Computed values

[LDA] yttrium scandium boride YSc3B8 (#191), C on the B site (site 1 of 2), 1 in 16: density of electronic states g(E) within roughly 0.4 eV on either side of the Fermi level = 0.301 states/eV per atom
[HSE06@PBE] sodium bismuth sulfide (#166): computed Eg^dir = 2.253 eV; vs experimental value: NaBiS2 (alloy, Fm-3m): band gap 1.4 eV (nanostructure, optical absorption)
[MACE-MPA-0 (machine-learned potential)] MgCdS2O8 (Amm2): bulk modulus = 61 GPa
[HSE06@PBE] HZO(010) (#11), 3.6 Å film: computed VBM–CBM gap = 5.4 eV
[PET-OMat-S+D3(BJ) (machine-learned potential)] manganese bismuth telluride MnBi2Te4 (#166), free-standing 2D crystal, 1 layer: cleaving energy = 0.4 J m-2
[PBE] bismuth aluminum oxide BiAl3O6 (#146): lattice constant a = 5.142 angstrom, lattice constant c = 13.57 angstrom
[r²SCAN] Cd2 S2 Se1 Zn1(100) (#119), 8.1 Å film: ionisation energy = 6.0 eV
[MACE-MPA-0 (machine-learned potential)] yttrium scandium aluminum nitride Y2ScAlN4 (#10), neutral antisite Al on the Y sublattice (site 2 of 2), 32-atom cell, from the pure elements: defect formation energy = 1.4 eV